IrAl2 [Fm-3m] by PET-OMAD-S (machine-learned potential) -> atomic volume 16.7 Å3/atom
Sc2SeSF2 [P4mm], 1 + 1 superlattice by PET-MAD-S 1.6 (machine-learned potential) -> atomic volume 14.5 Å3/atom
CaIrPtSiGe [P21/m], SL with (m, n) = (2, 2) by HSE12s -> atomic volume 17.5 Å3/atom
BaSrSe4Te2 [P21], SL with (m, n) = (2, 2) by HSE06 hybrid DFT -> atomic volume 28.9 Å3/atom
hcp Ta [P63/mmc] by DFT-LDA -> atomic volume 17.6 Å3/atom [experiment: Ta (P-421m): volume = 18.41 Å³/atom (diffraction)]
NbMoSe4 [R3m], SL with (m, n) = (2, 2) by r2SCAN+D3(BJ) -> atomic volume 21.1 Å3/atom
K2ScInO4 [P-6m2], SL with (m, n) = (2, 2) by SevenNet-0 (machine-learned potential) -> atomic volume 14.6 Å3/atom
ZrRu2Ge2 [I4/mmm] by r2SCAN meta-GGA -> atomic volume 16.6 Å3/atom